LuScSe$_2$ in R3m | optB86b-vdW | computed energy band gap 0.00 eV
TiPdAl$_5$ in P4/mmm | HSE06 hybrid DFT | computed energy band gap 0.00 eV
CeIr in P6$_3$/mmc | HISS | computed energy band gap 0.00 eV
ordered Cd$_{0.5}$Hg$_{0.25}$Mg$_{0.25}$S in R3m | Hartree-Fock | computed energy band gap 7.95 eV
HfSnPtSe$_6$ in R3, +2.4% (0001) biaxial strain, out-of-plane dimension fixed | HSE06+D3(BJ) | computed energy band gap 0.95 eV
GaAl$_2$N$_3$ in Immm, [010] axis strained by -2.4%, remaining dimensions unchanged | DFT-LDA | computed energy band gap 2.73 eV; vs expt.: GaAl2N3 (alloy, P63mc): band gap = 4.87 eV (film, optical transmittance and reflectance)
ordered ZnSn$_{0.75}$Ge$_{0.25}$N$_2$ in P1, pressurized to 10 GPa | r²SCAN+D3(BJ)-ATM | computed energy band gap 1.06 eV
ordered Ga$_{0.5}$Al$_{0.5}$As$_{0.5}$Sb$_{0.5}$ in P3m1, pressurized to 6 GPa | HSE06 hybrid DFT | computed energy band gap 1.12 eV
K$_3$ScBr$_6$ in C2/m | r²SCAN+D3(BJ)-ATM | computed energy band gap 3.74 eV
ordered Ga$_{0.5}$Al$_{1.5}$NP in Pm, [001] axis strained by +4.5%, remaining dimensions unchanged | GW (G0W0@HSE06) | computed energy band gap 1.78 eV
Hg$_2$MnZnS$_2$Se$_2$ in P1, (001) in-plane biaxial strain of +3% | PBEsol+DMFT | computed energy band gap 0.87 eV
Ti$_2$AlN MAX phase, +1% (0001) biaxial strain, out-of-plane dimension fixed | DFT-LDA | computed energy band gap 0.00 eV; vs expt.: unstrained Ti2AlN (MAX phase, P63/mmc): band gap = 0 eV (a metal, no gap)
CsCl-type AuMg, +2.25% (001) biaxial strain, out-of-plane dimension fixed | HSE06 hybrid DFT | computed energy band gap 0.00 eV
B$_3$NP$_2$ in Imm2, +2.4% axial strain in the [001] direction | v2-sregTM | computed energy band gap 0.81 eV
InAlSe$_3$ in R3c | PBEsol+D3 (remark: doubtful: the gap is so narrow that the bands may be crossed or inverted) | computed energy band gap 0.07 eV
InBN$_2$ in P$\bar{4}$m2, +1.5% axial strain in the [001] direction | DD-RSH-CAM | computed energy band gap 1.80 eV
CsTlO$_2$ in R$\bar{3}$m, -2.25% (0001) biaxial strain, out-of-plane dimension fixed | M05 | computed energy band gap 3.62 eV
SrRh$_3$Zn$_2$ in P6/mmm | HISS | computed energy band gap 0.00 eV
9R-BaRuO$_3$ in R$\bar{3}$m, -3.6% axial strain in the [11$\bar{2}$0] direction | HSE06 hybrid DFT | computed energy band gap 0.00 eV
Pd9In2Sn in P-3m1 | HSE06 hybrid DFT | computed energy band gap 0.00 eV
ordered In$_{0.25}$Al$_{0.75}$Sb$_{0.25}$As$_{0.75}$ in P3m1, (10$\bar{1}$0) in-plane biaxial strain of -3% | DFT (PBEsol) | computed energy band gap 0.23 eV
Mn2N in P63/mmc, +3.6% biaxial strain in the (0001) plane, other dimensions held | vdW-DF-cx | computed energy band gap 0.00 eV
ordered In$_{0.8}$Ga$_{0.2}$As$_{0.6}$Sb$_{0.4}$ in Cm | HISS+SOC | computed energy band gap 0.22 eV
Te2O3F2 in P-1, +2% biaxial strain in the (001) plane, other dimensions held | RS-DDH | computed energy band gap 5.54 eV